Computed values

Task: estimate the GGA-PBEsol result for NbVC2 in R-3m.
Answer: mean atomic volume 9.9 Å3/atom

Task: estimate the MACE-MPA-0+D3(BJ) (machine-learned potential) result for a nanosheet of ordered In0.5Ga0.5Te (remark: without LO-TO splitting).
Answer: highest-frequency Γ mode without LO–TO splitting 237 cm^-1

Q: What does r²SCAN give for Ti3TaO8 in P2/m (at the lattice parameters of Ti3VO8)?
A: The largest local magnetic moment (spin contribution) is 0.154 μ_B.

Task: estimate the MACE-MPA-0 (machine-learned potential) result for In5AlAs6 in Cm.
Answer: compression modulus 55 GPa

Task: estimate the GGA-PBEsol result for Sc2PbSnO6 in Pmm2.
Answer: formation energy -2.08 eV atom⁻¹

Task: estimate the CHGNet 0.3.0 (machine-learned potential) result for Pb4Mg4S7Se in Cm (biaxially strained by +1% in the (100) plane, cell otherwise fixed) (remark: doubtful: it relaxed to a cell whose proportions differ from the given one's by over 8%).
Answer: elastic strain energy 0.947 meV atom⁻¹ and mean in-plane stress σ∥ (positive = tensile) 0.567 GPa

Task: estimate the GGA-PBEsol result for ZnSnBi2 in R3m.
Answer: formation energy 0.11 eV atom⁻¹

Task: estimate the PBE+D3(BJ) result for ordered MoS0.5Se1.5 in P3m1.
Answer: mean atomic volume 19.0 Å3/atom

When ZnS (R3m) is measured, the volume is 19.85 Å³/atom (15-layer polytype, diffraction).
Task: estimate the Stillinger-Weber (force field) result for 15R-ZnS in R3m.
Answer: mean atomic volume 19.8 Å3/atom

Experimentally, WSi2 (I4/mmm) has a volume of 13.48 Å³/atom (diffraction).
Q: What does r²SCAN give for tetragonal WSi2 in I4/mmm?
A: The mean atomic volume is 13.4 Å3/atom.

Task: estimate the GGA-PBEsol result for FeCo5 in P2/m (shear strain of +3.6% between the [010] and [001] directions).
Answer: mean nearest-neighbour distance 2.418 Å, distance from iron to the closest atom in its first coordination shell 2.441 Å and maximum first-shell Fe–neighbour separation r_max 2.521 Å

Task: estimate the MACE-MPA-0 (machine-learned potential) result for Be3CdS2Te2 in R3m (at the lattice parameters of Be3ZnS2Te2).
Answer: G_Hill 27.16 GPa, VRH-averaged elastic modulus E 72.57 GPa, elastic modulus C11 112.4 GPa, elastic modulus C12 55.29 GPa, elastic modulus C13 47.23 GPa and elastic modulus C33 140.2 GPa

Experiment gives AgI (P63mc) a band gap of 2.8 eV.
Q: What does PBE+D3(BJ) give for tetragonal AgI in P4/nmm?
A: The calculated smallest direct gap is 1.247 eV.

Task: estimate the LDA (VWN) result for rutile WO2.
Answer: density of states N(E) averaged over approximately EF ± 0.2 eV 0.316 states/eV per atom

Q: What does AM05 give for L12 ZnPt3 in Pm-3m?
A: The density of states N(E) averaged over approximately EF ± 0.4 eV is 0.755 states/eV per atom.

Task: estimate the GGA-PBEsol result for ordered CdS0.5Se0.5 in P4/mmm (+1% equibiaxial strain in (001)).
Answer: strain along the (001) plane normal -0.723 %